Calculated properties

DFT-PBEsol gives B11 TiCu (at 1.5 GPa) a volume of 14 Å³ per atom. In experiments on TiCu (P4/nmm) at ambient pressure, the volume is 14.22 Å³/atom (diffraction). RPBE predicts that cadmium arsenide (CdAs2) (I4122) has a volume of 27 Å³ per atom. DFT-PBE gives CsCl-type RbI (Pm-3m) a volume of 45 Å³ per atom. In the lab, RbI (Fm-3m) shows a volume of 49.21 Å³/atom (diffraction). DFT (LDA) predicts that Na3Li5O4 (P-43m) has a volume of 10 Å³ per atom.